DFT results

When K8SeS3 (space group Pm-3m) is calculated with MACE-MPA-0+D3(BJ) (machine-learned potential), the volume is 33.7 Å³ per atom.
When Au4Li (space group R-3m) is calculated with PBEsol, the density of electronic states g(E) within roughly 0.2 eV on either side of the Fermi level is 0.283 states/eV per atom.
We ran PET-OMAD-S (machine-learned potential) on In2PAs (space group Pm) and found that its energy per atom referenced to the Pm-ordered phase with 44% unlike pairs is -0.882 meV atom⁻¹.
We ran PBEsol on a sheet of MnTiO2Br2 and found that its total magnetic moment per atom is 0.83 μB/atom.
When In3NPAs (space group Cm) is calculated with PBE, the volume is 23.4 Å³ per atom.
We ran PBEsol on VHfO4 (space group R-3m) and found that its formation energy from the elements is -2.84 eV atom⁻¹.
When Au2O3 (space group Fdd2) is calculated with SevenNet-0 (machine-learned potential), the volume is 14.2 Å³ per atom. In the lab, it shows a volume of 12.95 Å³/atom (diffraction).
We ran PET-OMAD-S (machine-learned potential) on TiSc3N4 (space group Pm-3m) (biaxial ε∥ = -1.5%, (110) plane) and found that its volume is 10.3 Å³ per atom.